DFT results

In experiments on C2H6Cl5TaTe (Cmc21), a = 8.023 Å (single crystal, 100 K, single-crystal X-ray diffraction, on the paper's own axes). Within r²SCAN+D3(BJ), C₂H₆Cl₅TaTe (space group Cmc2₁) (pressure: 3 GPa) is found to have an a-axis length of 7.755 angstrom, a b-axis lattice constant of 11.37 angstrom, a unit-cell edge length c of 10.23 angstrom, a crystallographic density Dx of 3.800 g cm⁻³, an average distance from each atom to its closest neighbor of 1.644 angstrom and a shortest H–neighbor distance in the first coordination shell of 1.083 angstrom.
Within CAM-B3LYP, C₆BrCl₂N₃O₆ (space group C2) (pressure: 1.5 GPa) is found to have a calculated band-gap energy of 6.8 eV.
Within LDA, cotunnite-type calcium hydride (space group Pnma) is found to have an energy relative to the rutile phase of -185.7 meV per atom.
Within HSE06, NaTlO (space group Pmmn) (remark: doubtful: it relaxed to a cell whose proportions differ from the given one's by over 8%) is found to have an E_form of -0.9 eV atom⁻¹.
Within HSE06, 9R perovskite barium metasilicate (ε_biax = -1.5% in the (0001) plane) is found to have a calculated minimum direct band gap of 6.065 eV, a hole eff. mass (directional harmonic avg.) of 2.047 m0 and a ⟨σ∥⟩ (tension positive) of -5.916 GPa.
Ta2Ru5Co (space group P4/mmm) (+1.5% biaxial strain in the (100) plane) was studied in r2SCAN, where its calculated band-gap energy equals 0.0 eV.
Within PBEsol, Sr₄ZnCdSn₄O₂S₁₂ (space group P4̄) is found to have an E_form of -1.2 eV atom⁻¹.
Within PBEsol+U+D3(BJ), Ag2CuF4 (space group Cmce) (+1% biaxial strain in the (001) plane) is found to have a total magnetic moment per atom of 0.1 μ_B/atom.
AgCd2GaS4 (space group Pmn21) (-2.4% uniaxial strain along [001]) was studied in r2SCAN, where its electron effective mass m* equals 0.17 m0.
Within r2SCAN, Fe2Co3Pt4 (space group C2/m) is found to have an E_form of -0.2 eV atom⁻¹.
Sb₄SSe₅ (space group C2/m) (ε_biax = -3.6% in the (001) plane) was studied in PET-MAD-S 1.6 (machine-learned potential), where its volume equals 28 A^3/atom.
Cd₂BiPO₆ (space group Cmc2₁) was studied in DD-RSH-CAM, where its calculated band-gap energy equals 4.8 eV.